First-principles data

We ran SevenNet-0+D3(BJ) (machine-learned potential) on orthorhombic Ba5N4 [No. 64] (remark: doubtful: it relaxed to a cell whose proportions differ from the given one's by over 8%) and found that its volume is 23 Å³/atom. When tetragonal Ni4Ta3 [No. 139] (-2% [100] uniaxial strain) is calculated with r²SCAN, the volume is 14 Å³/atom. When rhombohedral Ga5N2PSb2 [No. 160] (under 7.5 GPa) is calculated with PET-OMat-S (machine-learned potential), the volume is 17 Å³/atom. When cubic InTi3N [No. 221] (+1% isotropic strain within the (001) plane) is calculated with SOGGA, the volume is 14 Å³/atom. When orthorhombic Pd4Nb3Si4 [No. 71] is calculated with HSE12s, the volume is 15 Å³/atom. We ran r²SCAN on tetragonal V2Ba2O5 [No. 123] and found that its volume is 14 Å³/atom. We ran r²SCAN+D3(BJ) on triclinic C9H9NO2 [No. 2] (-2.4% isotropic strain within the (001) plane) and found that its volume is 9 Å³/atom. Experimentally, unstrained C9H9NO2 (P-1) has a volume of 9.22 Å³/atom (150 K, diffraction). We ran optB86b-vdW on tetragonal TaGe2 [No. 139] and found that its volume is 16 Å³/atom. Measurements on TaGe2 (P6222) find a volume of 15.79 Å³/atom (diffraction). When Zn4O3S [I-42m] (-1.6% uniaxial strain along [110]) is calculated with PET-OMat-S (machine-learned potential), the volume is 14 Å³/atom. When monoclinic TiZrSc6O2 [No. 8] is calculated with r²SCAN, the volume is 19 Å³/atom. We ran PBEsol on CuAu3Ag2In4Sn2 [C2] and found that its volume is 22 Å³/atom. When triclinic C4H20Cl6Ir2O6 [No. 2] (-3% [100] uniaxial strain) is calculated with rVV10, the volume is 11 Å³/atom. When cubic BaSiBr6 [No. 225] is calculated with HSE06, the volume is 43 Å³/atom. When cubic Co4N [No. 221] (under 12 GPa) is calculated with PBEsol, the volume is 9 Å³/atom. When cubic Ir4Fe11Mn [No. 221] (+1.6% isotropic strain within the (001) plane) is calculated with OFR2, the volume is 13 Å³/atom. When tetragonal NiIr8 [No. 139] (+1.5% [100] uniaxial strain) is calculated with PBEsol, the volume is 14 Å³/atom. We ran HSEsol on cubic Ta [No. 227] and found that its volume is 18 Å³/atom. When Ta (P-421m) is measured, the volume is 18.44 Å³/atom (295 K, diffraction). When Ti5Ru3 [Im-3m] is calculated with mBEEF, the volume is 15 Å³/atom. We ran HSE06+D3 on monoclinic GeIBr2 [No. 12] (under 3 GPa) and found that its volume is 32 Å³/atom. When orthorhombic AlInCu2Se4 [No. 40] is calculated with PBEsol, the volume is 23 Å³/atom. When orthorhombic CO2 [No. 60] (under 8 GPa) is calculated with r²SCAN+D3(BJ)-ATM, the volume is 10 Å³/atom. In experiments on CO2 (Pa-3) at ambient pressure, the volume is 14.82 Å³/atom (150 K, diffraction). When monoclinic In4SiO8 [No. 12] is calculated with SevenNet-0 (machine-learned potential), the volume is 14 Å³/atom. When cubic perovskite PbCsBr3 is calculated with PBEsol, the volume is 41 Å³/atom. When PbCsBr3 (Pm-3m) is measured, the volume is 40.45 Å³/atom (diffraction). We ran PBEsol on tetragonal HgSnSeTe [No. 119] and found that its volume is 27 Å³/atom. When NaCl-type PuSb (+2.25% isotropic strain within the (001) plane) is calculated with SevenNet-0 (machine-learned potential), the volume is 32 Å³/atom. As measured, unstrained PuSb (Fm-3m) has a volume of 30.15 Å³/atom (diffraction). When Ba2PbBr3I3 [P3] is calculated with r²SCAN, the volume is 36 Å³/atom. We ran SevenNet-0 (machine-learned potential) on rhombohedral HgCd3S4 [No. 160] (+2% isotropic strain within the (11-20) plane) and found that its volume is 27 Å³/atom. We ran r²SCAN on monoclinic IrLa4SeS2 [No. 10] and found that its volume is 27 Å³/atom. We ran r²SCAN on orthorhombic RuTiSi [No. 62] and found that its volume is 14 Å³/atom. Experimentally, RuTiSi (Ima2) has a volume of 14.16 Å³/atom (diffraction). When Ge [P43212] (+0.5% biaxial strain in the (001) plane) is calculated with HSE06, the volume is 21 Å³/atom. Experiment gives unstrained Ge (P43212) a volume of 20.45 Å³/atom (diffraction). When trigonal ScLiSe2 [No. 156] is calculated with r²SCAN, the volume is 23 Å³/atom. When triclinic FeS6F2 [No. 2] (non-spin-polarized) is calculated with rev-vdW-DF2, the volume is 17 Å³/atom.